When Bi4P (I4/mmm) is calculated with PBE+D3, the lowest zone-center optical phonon frequency (negative if imaginary) is 26.56 cm-1.
When diamond (C) (uniaxial strain ε = -3% along [001]) is calculated with PBE (remark: without LO-TO splitting), the highest phonon wavenumber at q = 0 (without LO–TO splitting) is 1337 cm-1. Experimentally, unstrained C (diamond, Fd-3m) has a highest zone-centre phonon of 1332 cm⁻¹ (single crystal, Raman).
We ran LDA on Au2Ag (Immm) (-4.5% equibiaxial strain in (001), other strain components zero) and found that its lowest zone-center optical phonon frequency (negative if imaginary) is 91.79 cm-1.
We ran PBE+D3(BJ) on AlGaAsSb (R3m) (+2% biaxial strain parallel to (0001)) (remark: doubtful: the k-mesh, or the interpolation on it, may be too coarse; without LO-TO splitting) and found that its highest phonon wavenumber at q = 0 (without LO–TO splitting) is 349 cm-1.
We ran PBE on Pb6Cr6Er (Cmmm) and found that its unit cell dimension a is 5.911 Å, its unit cell dimension b is 9.792 Å and its length of lattice vector c is 9.613 Å.
When Ge2Au2Te5 (P-3m1) is calculated with PBEsol, the ΔHf is -0.06 eV atom⁻¹.
When SrAl2HfO6 (P4/mmm) (at 3 GPa) is calculated with PBE, the effective mass of electrons is 0.59 m₀.
We ran MACE-MPA-0 (machine-learned potential) on CuCaOS (Pmmm) and found that its lowest zone-center optical phonon frequency (negative if imaginary) is -147.6 cm-1.
When HfSnO4 (Cmmm) is calculated with GLLB-SC, the calculated bandgap energy is 4.88 eV.
When MoSnSe4 (P-3m1) (under 2 GPa) is calculated with LDA, the calculated bandgap energy is 0.00 eV.
We ran BLYP on ZnO (F-43m) (remark: without LO-TO splitting) and found that its highest phonon wavenumber at q = 0 (without LO–TO splitting) is 346 cm-1. As measured, ZnO (P63mc) has a highest zone-centre phonon of 552 cm⁻¹ (the silent B1 mode, at 10 K, by inelastic neutron scattering, on a single crystal).
When Al3P2As (C222_1) is calculated with PBE (remark: doubtful), the effective mass of electrons is 0.32 m₀.
We ran WC on AuCu2 (I4/mmm) (-0.5% uniaxial strain along [110]) and found that its calculated bandgap energy is 0.00 eV.
We ran PBEsol on FeB-type TiSi (Pnma) (+1.6% equibiaxial strain in (010), other strain components zero) and found that its electronic DOS in a window of about ±0.2 eV centered on the Fermi energy is 0.331 states/eV per atom, its energy relative to the unstrained structure is 7.679 meV atom⁻¹ and its average in-plane stress (tensile positive) is 5.345 GPa.
We ran PBE on Mo3HfO8 (Immm) (remark: doubtful) and found that its maximum local spin moment is 1.138 Bohr magnetons.
When AgHgPd2 (C2/m) is calculated with PET-OMat-S (machine-learned potential) (remark: without LO-TO splitting), the highest phonon wavenumber at q = 0 (without LO–TO splitting) is 183 cm-1.
We ran PBE on MoCr3O8 (Cmmm) (at 3 GPa) and found that its unit cell dimension a is 6.355 Å, its unit cell dimension b is 6.458 Å, its length of lattice vector c is 5.906 Å, its mass per unit volume is 5.206 g/cm^3, its nearest-neighbor distance averaged over all atoms is 1.924 Å and its shortest O–neighbor distance in the first coordination shell is 1.909 Å.
When CuPt-ordered GaInAs2 (R3m) (+2.4% biaxial strain parallel to (0001)) is calculated with PET-OMat-S (machine-learned potential), the average volume per atom is 27.8 A^3/atom.
When GaAl2P2As (P3m1) is calculated with PBE0, the calculated bandgap energy is 2.83 eV.
We ran MACE-MPA-0 (machine-learned potential) on VWO5 (Amm2) (remark: without LO-TO splitting) and found that its highest phonon wavenumber at q = 0 (without LO–TO splitting) is 805 cm-1.
We ran PBEsol on MoGeSi (I4mm) (+2.4% biaxial strain in the (110) plane) and found that its lattice strain Δd/d0 of the (110) planes is -0.848 %.
When InNbScC (P-6m2) is calculated with PBEsol, the ΔHf is -0.62 eV atom⁻¹.
We ran PBEsol on MgHgZn2Te4 (P-4m2) (-2.25% uniaxial strain along [100]) and found that its hole conductivity effective mass (directional harmonic mean) is 0.154 m₀.
When SrB2SnO6 (R-3) (on the lattice of CaB2SnO6) is calculated with PBE, the nearest-neighbor distance averaged over all atoms is 1.551 Å and the avg. NN distance at the Sr site (6 neighbors) is 2.462 Å.